DFT results

When PtNiCu2 (R-3m) is calculated with MACE-MPA-0 (machine-learned potential), the volume is 12.9 Å³ per atom.
When BaSrZr2O6 (Pmm2) is calculated with rigid-ion Morse (force field) (remark: doubtful; without LO-TO splitting), the top optical phonon is 871 cm⁻¹.
We ran r2SCAN on MgCo6Ge6 (P6/mmm) and found that its volume is 12.8 Å³ per atom. As measured, it has a volume of 13.27 Å³/atom (diffraction).
We ran PET-MAD-S 1.6 (machine-learned potential) on monoclinic ZrSi₃Ge₄ (Cm) and found that its shear modulus (Hill average) is 49.04 GPa, its Young's modulus (Hill average) is 122.0 GPa, its Poisson's ratio (Hill average) is 0.244, its longitudinal speed of sound in a polycrystal is 5.306 km/s, its transverse speed of sound in a polycrystal is 3.087 km/s and its elastic Debye temperature is 383.5 K.